When monoclinic hafnium oxide is calculated with r²SCAN, the volume is 11.5 Å³ per atom. Experimentally, it has a volume of 11.53 Å³/atom (diffraction).

When Hf2TiVO8 (P-1) is calculated with GGA-PBEsol, the volume is 11.2 Å³ per atom.

We ran DFT-LDA on PdAu2 (I4/mmm) and found that its volume is 15.7 Å³ per atom.

We ran GGA-PBEsol on Cd2Zn2Te3Se (R3m) and found that its volume is 29.5 Å³ per atom.

When PtAg (P-6m2) is calculated with GGA-PBE, the volume is 16.5 Å³ per atom.

When AgSnSe2 (R-3m) is calculated with GGA-PBE, the volume is 23.6 Å³ per atom.

When Cs (Fm-3m) is calculated with MACE-MPA-0 (machine-learned potential), the volume is 132.7 Å³ per atom. Experimentally, Cs (Im-3m) has a volume of 110.45 Å³/atom (5 K, diffraction).

When In2GaAlS6 (R3) is calculated with r²SCAN, the volume is 19.8 Å³ per atom.